We ran PBE0@PBE on a sheet of monoclinic InSe [C2/m] (4 layers) and found that its calculated E_g is 2.46 eV. Measurements on InSe (gamma, layered, R3m) find an optical gap of 1.69 eV (few layers, 3 layers, 300 K, photoluminescence).
When Sn3CSi8 [Cm] is calculated with DFT (PBEsol), the calculated E_g is 0.22 eV.
When a 2D sheet of GeSn2S3Se3 [Cm] (1 layer thick) is calculated with PBE0@PBE, the calculated E_g is 1.96 eV.
When a 2D sheet of 3R-gallium monoselenide (thickness of 3 layers) is calculated with HSE06+D4, the calculated E_g is 2.06 eV. In the lab, GaSe (R3m) shows a band gap of 3.5 eV (film, doped, 1 layer, 77 K, Scanning tunnelling spectroscopy).
When Li3AgCl3Br(100) [I4mm] (7.8 Å thick film) is calculated with HSE03, the calculated E_g is 4.04 eV.
When NaCl-type tin(II) selenide(110) (10.5 Å thick film) is calculated with DFT (PBEsol), the calculated E_g is 0.00 eV. Experimentally, bulk SnSe (Pnma) has a band gap of 0.88 eV (polycrystal, 95% dense, UV-Vis-NIR reflectance).
When wurtzite cadmium(II) selenide(10-10) (3.8 Å thick film) is calculated with HSE06@PBE, the calculated E_g is 2.47 eV. When bulk CdSe (α, P63mc) is measured, the band gap is 1.74 eV (298 K).
When NbN [Fm-3m] is calculated with rVV10, the calculated E_g is 0.00 eV. As measured, it has a band gap of 0 eV (δ, cubic, a metal, no gap).
When 1T-HfSe2 [P-3m1] is calculated with rev-vdW-DF2, the calculated E_g is 0.50 eV. When HfSe2 (P-3m1) is measured, the band gap is 1.1 eV.
When NaBaPbReO6 [F-43m] is calculated with HSE06@PBE, the calculated E_g is 3.45 eV.
When ordered WSe0.5Te1.5 [C2/m] is calculated with HSE06@PBE, the calculated E_g is 1.22 eV.
When wurtzite copper monochloride is calculated with GFN1-xTB (tight binding), the calculated E_g is 1.79 eV. In the lab, CuCl (F-43m) shows a band gap of 3.3 eV.